Calculated properties

| Crystal | Space group | Case | Theory | Remark | Result | measured |
|---|---|---|---|---|---|---|
| L12 Pt₃Ge | Pm-3m, cubic | - | hybrid DFT (HSE06) | - | C44 67.31 GPa; polycrystalline Poisson's ratio ν (Hill average) 0.390; polycrystalline longitudinal sound velocity 4.134 km/s; polycrystalline transverse sound velocity 1.757 km/s; θ_D from the mean sound velocity 239.3 K | - |
| Pb₂CaS₃ | P-3m1, trigonal | - | DFT (r2SCAN) | - | C13 43.60 GPa; C33 94.15 GPa; C44 46.90 GPa; polycrystalline Poisson's ratio ν (Hill average) 0.258; polycrystalline longitudinal sound velocity 4.187 km/s; polycrystalline transverse sound velocity 2.390 km/s | - |
| ordered Hf₀.₂₅Zr₀.₇₅CoFeIn | P-43m, cubic | - | MACE-MPA-0 (machine-learned potential) | - | incompressibility 127 GPa | - |
| Sr2NiO4 | I4/mmm | spins alternating (101) planes | DFT-PBEsol | - | calculated band gap 0.00 eV | - |
| PtNb₃Ta₂ | Cmmm, orthorhombic | - | MACE-MPA-0 (machine-learned potential) | - | volume per atom 17.8 Å³/atom | - |
| C₄H₄N₂O₃ | P-1, triclinic | at 1.5 GPa | r2SCAN+D4 | - | calculated minimum direct band gap 2.869 eV | - |
| Ga₃CuBa | I4mm, tetragonal | (001) in-plane biaxial strain of +2.4% | TASK | - | average DOS within approximately ±0.2 eV of the Fermi level 0.378 states/eV per atom | - |
| Ni₅Mn | P-62m, hexagonal | (0001) in-plane biaxial strain of -1.5% | hybrid DFT (HSE06) | doubtful | volume per atom 11.4 Å³/atom | - |
| ZnO | P3m1 | - | TASK | - | calculated minimum direct band gap 2.060 eV | ZnO (wurtzite, P63mc): band gap 3.4 eV (300 K) |
| Sb3S3O2 | I4/mmm | -4.5% biaxial strain in the (001) plane | r2SCAN+D3(BJ) | doubtful: two programs disagree under rev-vdW-DF2 | strain energy E_s 59.90 meV per atom | - |
| AgP₂BiSe₆ | - | atomically thin sheet | HSE06@PBE | - | calculated minimum direct band gap 2.491 eV | - |
| Ag₂Mg₂Sr₃Sb₄ | P-3m1, trigonal | constrained to the Sr₃Mg₂Ag₂As₄ lattice | PET-MAD-S 1.6 (machine-learned potential) | - | incompressibility 83 GPa | - |
| TiAl5TaRe2 | Cm | - | PET-OMat-S (machine-learned potential) | - | volume per atom 15.5 Å³/atom | - |
| Al₆Eu₂CaGe₆ | P-31m, trigonal | (0001) in-plane biaxial strain of -1.5% | MACE-MPA-0 (machine-learned potential) | - | strain energy E_s 2.855 meV per atom; avg. in-plane stress (+ = tension) -1.400 GPa | - |
| SnPb₃S₄ | P4/mmm, tetragonal | ordered, space group P4/mmm | hybrid DFT (HSE06) | - | calculated band gap 0.27 eV | - |
| Ni₄Fe₃W | I4/mmm, tetragonal | - | DFT (r2SCAN) | - | net magnetic moment μ 1.16 Bohr magnetons per atom | - |
| TiNi5 | F-43m | - | EAM (force field) | - | shear modulus (VRH average) 60.95 GPa; aggregate Young's modulus Y (VRH) 158.8 GPa; C11 203.6 GPa; C12 98.92 GPa; C44 67.49 GPa; polycrystalline Poisson's ratio ν (Hill average) 0.302 | - |
| N | Cmcm, orthorhombic | - | rev-vdW-DF2 | - | volume per atom 20.6 Å³/atom | - |
| VTiMnO₄ | Cm, monoclinic | (010) in-plane biaxial strain of +0.8% | MACE-MPA-0 (machine-learned potential) | - | strain energy E_s 1.102 meV per atom; avg. in-plane stress (+ = tension) 1.923 GPa | - |
| Sn | Cmcm, orthorhombic | +3% biaxial (001) strain at constant perpendicular cell length | hybrid DFT (HSE06) | - | calculated band gap 0.26 eV | unstrained Sn (Fd-3m): band gap 0 eV (at an unstated temperature) |
| K2CAs2 | I4/mmm | - | PET-MAD-S 1.6 (machine-learned potential) | - | volume per atom 42.6 Å³/atom | - |
| Cs2NaLaF6 | I4/m | on the lattice of Rb2NaLaF6 | hybrid DFT (HSE06) | - | electron band mass 0.45 m0 | - |
| AlNi₄Ca₄ | C2/m, monoclinic | (010) in-plane biaxial strain of -0.75% | hybrid DFT (HSE06) | - | volume per atom 20.4 Å³/atom | - |
| CuCo₉WTi | R3m, rhombohedral | - | DFT-PBEsol | - | E_form -0.04 eV/atom | - |